Relaxed structures from a DFT study of Br on O's site in Pb2ZrTiO6 (R3m)

They can include metastable forms and reference structures, such as a clean host or a free molecule. Learned potentials proposed many of the starting structures, and made any amorphous part.

A periodic cell (1 Br, 35 O, 12 Pb, 6 Ti and 6 Zr atoms, charge +1), relaxed in r2SCAN:
60
Lattice="5.7339 -6.621 -4.7477 -2.867 8.2762 -4.7477 5.7339 6.621 4.7477" pbc="T T T"
O 4.208 2.425 -7.564
Ti 2.885 1.725 -6.216
O 5.798 -1.636 -5.294
O 4.255 5.755 -5.269
O 4.26 0.784 -5.24
O 2.938 3.262 -5.173
O 7.007 5.656 -5.154
Br 1.166 5.807 -4.997
Pb 5.952 3.258 -4.825
Zr 8.675 4.979 -3.953
Zr 5.633 -0.059 -3.798
Zr 3.157 4.839 -3.674
O -1.149 4.196 -2.955
O 1.506 8.95 -2.856
O 4.271 9.071 -2.874
O 7.181 -0.985 -2.824
O 4.152 -0.864 -2.759
O 5.892 1.684 -2.81
O 7.378 3.943 -2.755
O 4.712 4.046 -2.834
O 8.633 6.675 -2.827
O 7.208 9.076 -2.774
O 3.076 6.646 -2.734
Pb 2.614 1.683 -2.594
O 1.661 4.003 -2.602
Pb 5.834 6.889 -2.611
Pb 6.066 -3.371 -2.506
Pb 8.413 1.701 -2.522
Pb -0.12 6.651 -2.357
Ti 2.536 -1.474 -1.884
Ti 2.808 8.181 -1.567
Ti 8.64 -1.696 -1.46
Ti -0.024 3.325 -1.542
Ti 5.739 3.242 -1.435
O 4.004 12.618 -0.758
O 2.534 0.097 -0.661
O 10.012 2.535 -0.607
O 7.164 7.435 -0.604
O 2.909 9.923 -0.592
O 7.168 2.339 -0.537
O 4.324 2.474 -0.505
O 5.87 4.89 -0.474
Pb 8.358 5.14 -0.458
O 1.469 7.447 -0.495
O 4.338 7.548 -0.536
O 8.53 -0.085 -0.45
O 1.362 2.564 -0.406
Pb 5.639 9.679 -0.171
Pb 0.069 -0.002 -0.098
Pb 6.021 0.014 -0.122
Pb 2.575 4.806 -0.124
Zr 2.903 1.564 0.802
Zr 5.493 6.557 0.801
Zr 8.685 1.771 0.857
O 7.24 5.979 1.654
O 8.327 3.483 1.848
O 2.766 3.301 1.938
O 5.841 8.361 1.872
O 4.242 5.663 2.042
Pb 5.73 3.126 2.208

A periodic cell (1 Br, 35 O, 12 Pb, 6 Ti and 6 Zr atoms, charge +1), relaxed in r2SCAN with forces of up to 0.26 eV/Å left:
60
Lattice="5.7339 -6.621 -4.7477 -2.867 8.2762 -4.7477 5.7339 6.621 4.7477" pbc="T T T"
O 4.054 2.602 -7.687
Ti 2.722 1.65 -6.331
O 4.274 1.008 -5.529
O 1.567 5.958 -5.384
O 5.529 -1.636 -5.302
O 2.713 3.332 -5.279
O 7.511 5.764 -5.344
Pb 5.936 3.318 -5.006
O 4.727 5.618 -4.955
Pb 0.097 3.31 -4.822
Zr 5.4 0.17 -4.198
Zr 2.953 4.963 -3.975
Zr 8.711 4.957 -3.826
O 3.973 -0.692 -2.993
O 5.543 1.866 -2.986
O 1.244 4.217 -2.913
O 6.956 4.234 -2.902
O 2.764 6.71 -2.862
O 8.488 6.751 -2.902
O 1.344 8.973 -2.774
O 4.126 9.101 -2.788
O 7.158 9.124 -2.772
Pb 5.45 -3.56 -2.666
Pb 0.246 6.642 -2.654
Pb 8.91 1.644 -2.556
O 4.154 4.137 -2.58
Pb 5.768 6.399 -2.562
Br 6.947 -0.891 -2.504
Pb 2.884 1.763 -2.449
Ti 5.738 3.218 -1.588
Ti 2.901 -1.601 -1.519
Ti 0.028 3.385 -1.492
Ti 8.919 -1.817 -1.366
Ti 2.88 8.226 -1.449
O 7.174 2.439 -0.617
O 1.5 2.637 -0.563
O 1.381 7.378 -0.559
O 2.825 -0.009 -0.52
O 4.343 2.39 -0.522
O 10.132 2.386 -0.488
O 5.672 4.892 -0.492
O 4.215 7.367 -0.474
O 7.198 7.4 -0.491
O 4.505 12.228 -0.482
O 8.852 -0.148 -0.379
O 2.76 9.836 -0.44
Pb 3.13 4.935 -0.275
Pb 8.527 4.804 -0.1
Pb 5.513 0.084 0.021
Zr 8.505 1.515 0.795
Zr 2.805 1.732 0.918
Zr 5.788 6.578 0.875
O 8.673 3.362 1.812
O 4.197 5.822 1.945
O 5.752 8.336 1.918
O 3.039 3.405 2
O 7.105 5.545 1.99
O 4.285 10.534 1.984
Pb 5.961 3.283 2.265
Pb 5.743 6.667 4.607

A periodic cell (1 Br, 77 O, 26 Pb, 13 Ti and 13 Zr atoms, charge +1), relaxed in r2SCAN:
130
Lattice="11.4679 -3.3105 4.7477 8.6009 1.6552 -9.4954 2.867 8.2762 9.4954" pbc="T T T"
O 9.984 2.493 -7.627
Ti 8.61 1.613 -6.222
O 10.084 0.812 -5.319
O 12.902 0.828 -5.334
O 15.748 0.758 -5.346
O 7.187 0.876 -5.273
O 8.835 3.281 -5.257
Pb 11.451 3.051 -4.882
Zr 11.453 -0.087 -3.862
Zr 17.209 0.054 -3.86
Zr 8.85 4.849 -3.682
O 16.937 1.859 -2.993
O 13.037 -0.882 -2.86
O 15.75 -0.937 -2.886
O 5.657 1.745 -2.893
O 11.508 1.682 -2.889
O 18.762 -0.74 -2.811
O 10.39 4.052 -2.85
O 7.359 3.905 -2.696
O 13.009 3.95 -2.712
Pb 14.178 1.633 -2.546
Pb 8.575 1.631 -2.447
Pb 11.44 6.843 -2.429
Ti 16.801 3.565 -1.847
Ti 5.798 3.342 -1.555
Ti 14.29 -1.673 -1.53
Ti 11.521 3.327 -1.44
O 15.458 2.734 -0.773
O 16.963 5.068 -0.702
O 2.859 0.049 -0.607
O 14.474 -0.026 -0.559
O 9.982 2.483 -0.624
O 4.237 2.6 -0.632
O 8.631 -0.057 -0.536
O 7.076 2.344 -0.53
O 12.774 2.281 -0.484
O 11.527 4.923 -0.468
O 10.05 7.48 -0.524
O 12.877 7.524 -0.543
Br 18.38 2.409 -0.398
Pb 17.017 -0.275 -0.164
Pb 5.805 -0.018 -0.061
Pb 11.486 0.126 -0.053
Pb 14.318 5.019 -0.075
Pb 8.599 5.019 -0.038
Zr 2.946 1.633 0.815
Zr 8.602 1.675 0.847
Zr 14.378 1.681 0.838
Zr 11.465 6.636 0.905
O 4.46 0.819 1.844
O 10.215 0.903 1.84
O 16.024 0.916 1.78
O 2.752 3.408 1.842
O 18.739 5.683 1.83
O 7.294 5.809 1.842
O 11.414 -1.529 1.897
O 7.182 0.699 1.912
O 12.939 0.711 1.893
O 8.564 3.421 1.86
O 14.316 3.43 1.864
O 9.968 5.744 1.895
O 13.002 5.838 1.939
O 15.704 5.751 1.886
O 11.474 8.427 1.893
O 20.2 3.332 1.978
Pb 8.57 -1.633 2.307
Pb 14.342 -1.599 2.281
Pb 11.427 3.303 2.299
Pb 5.737 3.368 2.258
Pb 14.372 8.153 2.292
Pb 8.499 8.261 2.258
Pb 17.142 3.379 2.352
Ti 5.735 -0.01 3.225
Ti 11.477 -0.003 3.232
Ti 14.297 4.94 3.243
Ti 8.566 4.98 3.235
Ti 20.066 4.972 3.253
O 4.237 4.086 4.121
O 7.071 4.226 4.083
O 12.852 -0.838 4.204
O 9.982 -0.731 4.156
O 5.784 1.637 4.16
O 11.53 1.672 4.167
O 17.29 1.653 4.173
O 10.001 4.124 4.17
O 15.746 4.109 4.196
O 12.87 4.187 4.191
O 18.64 4.188 4.198
O 8.618 6.629 4.181
O 14.373 6.606 4.184
O 20.104 6.639 4.165
Pb 8.503 1.613 4.491
Pb 14.304 1.622 4.675
Pb 11.463 6.495 4.681
Pb 17.264 6.631 4.695
Pb 5.697 6.684 4.69
Zr 5.535 3.384 5.548
Zr 11.373 3.233 5.626
Zr 17.165 3.309 5.625
Zr 8.608 8.241 5.617
O 7.26 2.673 6.322
O 15.711 2.362 6.621
O 9.859 2.454 6.622
O 13.007 2.516 6.633
O 11.471 5.037 6.587
O 17.249 5.045 6.647
O 5.664 5.083 6.623
O 12.825 7.328 6.642
O 4.353 7.41 6.622
O 7.063 7.387 6.6
O 10.108 7.384 6.655
Pb 11.734 -0.262 6.961
Pb 14.169 4.848 6.999
Pb 8.569 5.085 6.995
Ti 14.264 1.656 7.986
Ti 5.727 6.644 7.989
Ti 11.464 6.609 7.99
O 14.349 3.302 8.928
O 12.865 5.677 8.908
O 10.025 5.756 8.897
O 18.664 5.776 8.91
O 7.145 5.869 8.937
O 12.892 0.86 8.964
O 15.802 5.795 8.963
Pb 11.585 3.35 9.466
Pb 2.891 8.276 9.471
Zr 8.607 4.945 10.334
Zr 14.347 5.043 10.354
O 8.602 6.698 11.339
O 12.872 4.033 11.365

A periodic cell (1 Br, 35 O, 12 Pb, 6 Ti and 6 Zr atoms, charge +1), relaxed in r2SCAN:
60
Lattice="5.7339 -6.621 -4.7477 -2.867 8.2762 -4.7477 5.7339 6.621 4.7477" pbc="T T T"
O 4.159 2.466 -7.607
Ti 2.868 1.677 -6.22
O 5.631 -1.654 -5.328
O 4.337 0.874 -5.296
O 7.144 5.823 -5.282
O 2.813 3.263 -5.229
O 4.39 5.61 -5.233
Br 1.406 6.102 -5.131
Pb 5.885 3.167 -4.853
Pb 0.061 3.247 -4.781
Zr 8.602 4.943 -3.924
Zr 5.664 -0.072 -3.834
Zr 3.116 4.836 -3.677
O 3.938 -0.673 -2.972
O 1.468 8.856 -2.904
O 4.199 9.111 -2.903
O 7.081 -1.129 -2.818
O 5.97 1.612 -2.788
O 4.493 3.766 -2.845
O 7.159 4.029 -2.812
O 1.454 4.071 -2.776
O 8.678 6.662 -2.83
O 7.167 8.969 -2.787
Pb 2.766 1.636 -2.597
O 3.141 6.569 -2.645
Pb 6.069 -3.464 -2.527
Pb 8.49 1.739 -2.486
Pb 5.752 6.844 -2.535
Pb -0.109 6.555 -2.401
Ti 2.432 -1.549 -1.84
Ti 2.808 8.194 -1.576
Ti 8.576 -1.671 -1.459
Ti -0.008 3.274 -1.502
Ti 5.756 3.344 -1.466
O 2.448 0.096 -0.741
O 4.145 12.45 -0.668
O 10.06 2.423 -0.562
O 5.599 4.979 -0.618
O 4.386 7.685 -0.569
O 2.705 9.925 -0.614
O 8.481 -0.041 -0.531
O 4.383 2.362 -0.508
O 7.209 2.498 -0.516
O 1.479 7.371 -0.511
O 7.232 7.354 -0.518
O 1.406 2.632 -0.428
Pb 8.515 5.138 -0.288
Pb 5.974 0.298 -0.209
Pb 2.694 4.822 -0.062
Zr 2.879 1.519 0.773
Zr 5.488 6.644 0.792
Zr 8.657 1.764 0.91
O 6.99 5.607 1.665
O 4.418 10.672 1.82
O 2.888 3.267 1.9
O 8.594 3.465 1.905
O 4.066 5.768 1.883
O 5.859 8.33 1.911
Pb 5.536 3.174 2.247
Pb 5.684 6.575 4.681

A periodic cell (1 Br, 77 O, 26 Pb, 13 Ti and 13 Zr atoms, charge +1), relaxed in r2SCAN:
130
Lattice="11.4679 -3.3105 4.7477 8.6009 1.6552 -9.4954 2.867 8.2762 9.4954" pbc="T T T"
O 9.937 2.54 -7.584
Ti 8.632 1.646 -6.215
O 7.185 0.818 -5.304
O 12.922 0.757 -5.343
O 10.073 0.883 -5.268
O 15.778 0.888 -5.309
O 8.594 3.305 -5.282
Pb 11.554 3.138 -4.834
Zr 11.47 -0.055 -3.877
Zr 17.214 0.089 -3.849
Zr 8.855 4.874 -3.681
O 12.985 -0.966 -2.875
O 18.684 -0.913 -2.865
O 15.68 -0.844 -2.885
O 11.672 1.671 -2.852
O 5.781 1.763 -2.865
O 17.172 1.828 -2.871
O 10.165 3.774 -2.802
O 7.207 4.028 -2.831
O 12.764 4.158 -2.842
Pb 14.179 1.555 -2.515
Pb 8.603 1.676 -2.428
Pb 11.431 6.825 -2.413
Ti 16.756 3.482 -1.839
Ti 14.365 -1.642 -1.503
Ti 5.773 3.33 -1.498
Ti 11.504 3.33 -1.436
O 16.813 5.108 -0.76
O 15.588 2.611 -0.681
O 14.299 0.008 -0.574
O 2.764 0.068 -0.626
O 4.318 2.501 -0.587
O 8.541 -0.031 -0.531
O 10.093 2.355 -0.55
O 7.199 2.521 -0.54
O 12.88 2.473 -0.508
O 11.367 4.967 -0.525
O 12.964 7.433 -0.518
O 10.136 7.648 -0.518
Br 18.608 2.799 -0.413
Pb 5.756 -0.071 -0.053
Pb 17.313 -0.078 -0.008
Pb 11.478 0.128 -0.036
Pb 8.568 5.005 -0.027
Pb 14.304 4.98 -0.05
Zr 2.91 1.619 0.835
Zr 17.201 6.577 0.835
Zr 8.605 1.665 0.879
Zr 14.369 1.662 0.86
Zr 11.458 6.637 0.902
O 4.363 0.64 1.814
O 15.939 0.828 1.833
O 18.701 5.592 1.816
O 11.586 -1.534 1.928
O 10.112 0.736 1.882
O 7.076 0.838 1.919
O 12.829 0.854 1.893
O 2.87 3.383 1.875
O 8.71 3.408 1.888
O 14.427 3.422 1.89
O 7.163 5.63 1.892
O 12.904 5.691 1.95
O 15.626 5.842 1.86
O 9.851 5.884 1.863
O 11.569 8.399 1.915
O 20.342 3.276 2.105
Pb 8.541 -1.627 2.331
Pb 14.349 -1.617 2.302
Pb 11.464 3.299 2.302
Pb 5.763 3.364 2.258
Pb 14.361 8.195 2.282
Pb 8.618 8.369 2.274
Pb 17.107 3.314 2.361
Ti 5.728 0.015 3.224
Ti 8.591 5.005 3.241
Ti 20.051 4.963 3.235
Ti 11.464 0.004 3.259
Ti 14.299 4.941 3.259
O 5.544 1.666 4.107
O 4.375 4.278 4.09
O 10.102 4.252 4.136
O 19.986 6.652 4.15
O 10.057 -0.847 4.192
O 12.923 -0.714 4.228
O 11.382 1.687 4.175
O 17.195 1.671 4.176
O 7.223 4.035 4.156
O 12.944 4.067 4.223
O 18.699 4.116 4.233
O 15.811 4.209 4.186
O 8.511 6.631 4.199
O 14.256 6.604 4.183
Pb 8.567 1.758 4.498
Pb 14.289 1.627 4.705
Pb 11.482 6.549 4.693
Pb 17.276 6.623 4.695
Pb 22.869 6.598 4.707
Pb 5.753 6.736 4.678
Zr 5.549 3.432 5.549
Zr 11.405 3.283 5.638
Zr 17.172 3.325 5.645
Zr 8.615 8.28 5.626
O 7.03 2.318 6.346
O 9.689 2.665 6.494
O 15.587 2.501 6.583
O 11.549 5.05 6.614
O 4.338 7.314 6.62
O 10.107 7.359 6.645
O 7.024 7.518 6.609
O 12.858 2.323 6.69
O 17.299 5.046 6.661
O 5.859 5.076 6.659
O 12.818 7.404 6.66
Pb 11.767 -0.196 6.976
Pb 8.575 5.043 6.971
Pb 14.333 5.018 7.038
Ti 14.286 1.694 7.996
Ti 5.741 6.644 8.005
Ti 11.466 6.663 7.976
O 14.259 3.322 8.929
O 10.096 5.682 8.905
O 15.834 5.725 8.937
O 12.925 5.798 8.937
O 18.684 5.862 8.936
O 13.042 0.692 9.018
O 7.226 6.02 8.974
Pb 11.647 3.64 9.356
Zr 14.385 5.049 10.388
O 8.744 6.675 11.348
O 12.832 4.144 11.365

A periodic cell (1 Br, 35 O, 12 Pb, 6 Ti and 6 Zr atoms, charge +1), relaxed in HSE06 with forces of up to 0.18 eV/Å left:
60
Lattice="5.7339 -6.621 -4.7477 -2.867 8.2762 -4.7477 5.7339 6.621 4.7477" pbc="T T T"
O 4.212 2.419 -7.579
Ti 2.898 1.732 -6.195
O 5.79 -1.646 -5.306
O 4.276 0.778 -5.274
O 4.284 5.743 -5.265
O 2.97 3.249 -5.177
O 7.031 5.674 -5.195
Br 1.192 5.809 -5.038
Pb 5.949 3.256 -4.768
Zr 8.678 4.979 -3.946
Zr 5.616 -0.06 -3.794
Zr 3.161 4.852 -3.65
O -1.163 4.183 -2.957
O 8.629 6.674 -2.852
O 1.515 8.949 -2.868
O 4.284 9.074 -2.894
O 7.155 -1.002 -2.841
O 4.117 -0.849 -2.801
O 5.883 1.679 -2.819
O 7.364 3.944 -2.795
O 4.694 4.034 -2.818
O 7.214 9.078 -2.786
O 3.071 6.659 -2.747
Pb 2.595 1.704 -2.562
O 1.65 4.003 -2.641
Pb 5.863 6.908 -2.578
Pb 6.093 -3.375 -2.474
Pb 8.399 1.72 -2.498
Pb -0.112 6.631 -2.352
Ti 2.513 -1.457 -1.884
Ti 2.804 8.178 -1.551
Ti -0.027 3.32 -1.515
Ti 8.649 -1.686 -1.441
Ti 5.718 3.246 -1.415
O 4.027 12.601 -0.76
O 2.54 0.09 -0.665
O 7.174 2.358 -0.555
O 10.018 2.538 -0.608
O 7.185 7.44 -0.613
O 2.922 9.92 -0.609
O 8.535 -0.088 -0.474
O 4.329 2.47 -0.507
O 5.864 4.893 -0.486
O 1.479 7.45 -0.515
O 4.341 7.549 -0.548
O 1.361 2.55 -0.443
Pb 8.348 5.134 -0.417
Pb 0.068 -0.002 -0.052
Pb 6.03 0.011 -0.076
Pb 2.573 4.803 -0.074
Pb 5.636 9.696 -0.111
Zr 2.909 1.551 0.814
Zr 5.478 6.563 0.803
Zr 8.683 1.782 0.869
O 7.209 5.955 1.66
O 8.334 3.491 1.827
O 2.761 3.296 1.907
O 5.829 8.352 1.864
O 4.206 5.664 1.997
Pb 5.731 3.128 2.237

A periodic cell (1 Br, 35 O, 12 Pb, 6 Ti and 6 Zr atoms, net moment 1 μB), relaxed in HSE06 with forces of up to 0.11 eV/Å left:
60
Lattice="5.7339 -6.621 -4.7477 -2.867 8.2762 -4.7477 5.7339 6.621 4.7477" pbc="T T T"
O 4.22 2.448 -7.568
Ti 2.885 1.732 -6.196
O 5.782 -1.612 -5.331
O 4.255 0.78 -5.28
O 4.257 5.785 -5.259
O 2.998 3.261 -5.176
O 6.996 5.659 -5.154
Br 1.194 5.787 -5.036
Pb 5.945 3.243 -4.771
Zr 8.668 4.977 -3.921
Zr 5.634 -0.062 -3.806
Zr 3.15 4.828 -3.656
O -1.156 4.225 -2.961
O 4.133 -0.872 -2.855
O 8.604 6.707 -2.873
O 1.538 8.973 -2.861
O 4.292 9.044 -2.887
O 7.175 -0.97 -2.847
O 5.826 1.689 -2.84
O 7.358 3.904 -2.813
O 4.723 4.083 -2.832
O 7.243 9.125 -2.801
O 3.064 6.645 -2.736
Pb 2.633 1.594 -2.58
O 1.664 4.007 -2.602
Pb 6.087 -3.391 -2.487
Pb 8.401 1.699 -2.499
Pb 5.882 6.838 -2.542
Pb 2.913 11.381 -2.519
Pb -0.137 6.611 -2.354
Ti 2.508 -1.5 -1.822
Ti 2.813 8.167 -1.556
Ti -0.009 3.304 -1.536
Ti 8.662 -1.715 -1.449
Ti 5.723 3.255 -1.422
O 3.986 12.593 -0.736
O 2.533 0.187 -0.633
O 7.136 2.311 -0.586
O 9.985 2.561 -0.634
O 7.138 7.533 -0.634
O 2.951 9.917 -0.604
O 8.535 -0.085 -0.485
O 4.304 2.526 -0.508
O 5.859 4.901 -0.5
O 1.47 7.47 -0.519
O 4.337 7.542 -0.528
O 1.315 2.622 -0.366
Pb 8.444 5.047 -0.229
Pb 6.049 -0.044 -0.085
Pb 2.568 4.787 -0.105
Pb 5.598 9.664 -0.148
Pb 0.1 0.005 -0.046
Zr 2.927 1.567 0.826
Zr 8.683 1.729 0.837
Zr 5.512 6.542 0.825
O 7.265 6.056 1.589
O 8.266 3.46 1.71
O 2.761 3.325 1.944
O 5.803 8.388 1.883
O 4.253 5.649 2.038

A periodic cell (1 Br, 35 O, 12 Pb, 6 Ti and 6 Zr atoms, charge +1), relaxed in DD-RSH-CAM with forces of up to 0.19 eV/Å left:
60
Lattice="5.7339 -6.621 -4.7477 -2.867 8.2762 -4.7477 5.7339 6.621 4.7477" pbc="T T T"
O 4.204 2.427 -7.603
Ti 2.919 1.733 -6.201
O 5.796 -1.653 -5.315
O 4.302 0.783 -5.305
O 4.32 5.723 -5.26
O 2.993 3.239 -5.195
O 7.064 5.692 -5.244
Br 1.236 5.824 -5.081
Pb 5.953 3.249 -4.727
Zr 8.675 4.986 -3.94
Zr 5.593 -0.064 -3.787
Zr 3.16 4.859 -3.64
O -1.188 4.166 -2.944
O 8.633 6.682 -2.877
O 1.526 8.955 -2.857
O 4.294 9.078 -2.915
O 7.123 -1.024 -2.847
O 4.057 -0.819 -2.844
O 5.892 1.669 -2.821
O 7.336 3.946 -2.839
O 4.659 3.997 -2.791
O 3.069 6.669 -2.753
O 7.209 9.062 -2.792
O 1.617 4.002 -2.694
Pb 2.551 1.72 -2.544
Pb 8.387 1.733 -2.474
Pb 5.879 6.954 -2.55
Pb 2.855 11.4 -2.471
Pb 6.124 -3.396 -2.447
Pb -0.082 6.614 -2.334
Ti 2.495 -1.448 -1.877
Ti -0.038 3.32 -1.505
Ti 2.813 8.18 -1.542
Ti 8.65 -1.68 -1.44
Ti 5.708 3.243 -1.406
O 4.058 12.583 -0.752
O 2.536 0.079 -0.667
O 7.192 2.379 -0.569
O 10.036 2.53 -0.595
O 7.226 7.422 -0.613
O 4.365 7.56 -0.571
O 2.931 9.915 -0.615
O 8.527 -0.097 -0.488
O 1.378 2.545 -0.495
O 4.356 2.452 -0.49
O 5.862 4.887 -0.488
O 1.498 7.446 -0.524
Pb 8.319 5.155 -0.374
Pb 6.054 0.016 -0.056
Pb 5.645 9.722 -0.062
Pb 0.07 -0.001 -0.023
Pb 2.56 4.798 -0.029
Zr 2.928 1.534 0.812
Zr 5.453 6.559 0.811
Zr 8.683 1.812 0.88
O 7.158 5.93 1.687
O 8.338 3.511 1.827
O 2.746 3.288 1.88
O 5.814 8.353 1.854
O 4.152 5.675 1.961

A periodic cell (1 Br, 35 O, 12 Pb, 6 Ti and 6 Zr atoms, net moment 1 μB), relaxed in DD-RSH-CAM with forces of up to 0.10 eV/Å left:
60
Lattice="5.7339 -6.621 -4.7477 -2.867 8.2762 -4.7477 5.7339 6.621 4.7477" pbc="T T T"
O 4.206 2.462 -7.592
Ti 2.907 1.736 -6.198
O 5.783 -1.619 -5.337
O 4.287 0.798 -5.31
O 4.291 5.763 -5.255
O 3.006 3.261 -5.194
O 7.026 5.678 -5.199
Br 1.237 5.806 -5.065
Pb 5.954 3.24 -4.735
Zr 8.668 4.984 -3.92
Zr 5.621 -0.056 -3.807
Zr 3.146 4.827 -3.639
O 7.138 -0.997 -2.857
O 4.085 -0.826 -2.9
O 7.324 3.917 -2.857
O -1.182 4.202 -2.948
O 8.619 6.711 -2.889
O 4.285 9.065 -2.911
O 5.852 1.682 -2.837
O 4.684 4.032 -2.807
O 1.541 8.968 -2.844
O 7.233 9.098 -2.806
O 3.074 6.657 -2.745
Pb 2.568 1.598 -2.551
O 1.622 4.022 -2.648
Pb 6.114 -3.412 -2.457
Pb 8.391 1.72 -2.479
Pb 5.907 6.865 -2.503
Pb 2.921 11.365 -2.485
Pb -0.111 6.595 -2.337
Ti 2.509 -1.496 -1.815
Ti 2.825 8.166 -1.552
Ti -0.022 3.309 -1.527
Ti 8.661 -1.712 -1.447
Ti 5.709 3.253 -1.412
O 4.006 12.561 -0.723
O 2.524 0.196 -0.62
O 7.162 2.348 -0.603
O 10.006 2.549 -0.625
O 7.181 7.521 -0.634
O 4.372 7.559 -0.562
O 2.954 9.908 -0.609
O 8.515 -0.085 -0.504
O 4.336 2.504 -0.483
O 5.846 4.905 -0.511
O 1.497 7.455 -0.53
O 1.341 2.621 -0.426
Pb 8.411 5.055 -0.195
Pb 6.076 -0.04 -0.07
Pb 2.547 4.776 -0.061
Pb 5.614 9.679 -0.102
Pb 0.108 0.001 -0.018
Zr 2.948 1.557 0.835
Zr 8.689 1.737 0.839
Zr 5.478 6.535 0.831
O 7.207 6.037 1.611
O 8.279 3.464 1.699
O 2.744 3.324 1.923
O 5.795 8.391 1.874
O 4.192 5.662 2.004

A periodic cell (36 O, 12 Pb, 6 Ti and 6 Zr atoms), relaxed in DD-RSH-CAM with forces of up to 0.10 eV/Å left:
60
Lattice="5.7339 -6.621 -4.7477 -2.867 8.2762 -4.7477 5.7339 6.621 4.7477" pbc="T T T"
O 4.196 2.469 -7.647
Ti 2.883 1.682 -6.237
O 5.776 -1.646 -5.341
O 4.305 0.846 -5.331
O 2.874 3.309 -5.323
O 1.402 5.818 -5.309
O 4.291 5.802 -5.337
O 7.138 5.804 -5.312
Pb 0.071 3.343 -4.728
Pb 5.777 3.355 -4.727
Pb -2.819 8.278 -4.729
Pb 2.933 8.294 -4.731
Zr 5.666 0.01 -3.863
Zr 2.911 4.981 -3.859
Zr 8.635 4.98 -3.871
O 4.183 -0.876 -2.865
O 7.2 -0.882 -2.899
O 5.81 1.754 -2.877
O 1.372 4.126 -2.908
O 4.427 4.1 -2.868
O 7.147 4.058 -2.902
O 2.883 6.739 -2.888
O 8.634 6.726 -2.896
O 7.224 9.02 -2.879
O 1.513 9.053 -2.868
O 4.222 9.087 -2.908
Pb 5.92 -3.273 -2.422
Pb 2.652 1.578 -2.43
Pb 8.38 1.737 -2.434
Pb 0.032 6.593 -2.397
Pb 5.777 6.728 -2.397
Ti 2.918 -1.669 -1.49
Ti 8.652 -1.614 -1.482
Ti -0.046 3.312 -1.485
Ti 5.663 3.341 -1.475
Ti 2.855 8.28 -1.493
O 2.812 0.009 -0.588
O 8.552 -0.004 -0.573
O 1.428 2.507 -0.6
O 7.17 2.51 -0.593
O 10.062 2.509 -0.553
O 5.785 4.978 -0.576
O 1.47 7.459 -0.573
O 4.315 7.468 -0.599
O 7.194 7.462 -0.587
O 2.871 9.937 -0.603
O 4.298 12.428 -0.599
O 4.334 2.516 -0.533
Pb 2.75 4.942 0.011
Pb 8.466 4.999 -0.003
Zr 2.897 1.646 0.87
Zr 8.637 1.686 0.869
Zr 5.647 6.624 0.883
O 7.228 5.816 1.839
O 2.768 3.402 1.853
O 8.502 3.435 1.869
O 4.176 5.724 1.885
O 5.816 8.383 1.859
O 4.412 10.718 1.872
Pb 5.845 3.287 2.346
